First-principles data

Compound & Symmetry & Case & Method & Result & experiment \\
\hline
ThNCl & P4/nmm, no. 129 & start: r²SCAN & GW (G0W0@r2SCAN) & computed band gap 4.09 eV & band gap = 3.79 eV (UV-vis diffuse reflectance) \\
Ba₂Sr₂Ti₃GeO₁₂ & R3̄m, no. 166 & - & r2SCAN & computed band gap 2.34 eV & - \\
WC-type ZrTe & - & element: Te & r2SCAN+rVV10, harmonic & r2SCAN frequency of the lowest optical mode at Γ (negative values denote imaginary frequencies) 203 cm-1; r2SCAN frequency of the highest-lying Γ phonon before the LO-TO correction 207 cm-1; lowest cell-doubling phonon frequency (r2SCAN, negative if imaginary) 79 cm-1; largest imaginary phonon frequency (r2SCAN, given as negative, 0 if none) 0 cm-1; highest r2SCAN phonon frequency 221 cm-1; r²SCAN mean phonon frequency 155 cm-1 & - \\
As₈O₁₃ & R3m, no. 160 & gap: G0W0 & the Bethe-Salpeter equation (on r2SCAN's bands) & BSE binding energy of the lowest singlet exciton 1.563 eV; energy of the first bright exciton relative to the lowest singlet exciton 0.000 meV; splitting between the lowest singlet and the first non-dark singlet 0.000 meV; total oscillator strength of the lowest bright exciton 0.11 per nm³; oscillator strength of the first bright exciton along its strongest polarization direction 0.2 per nm³; ΔEST 415.3 meV & - \\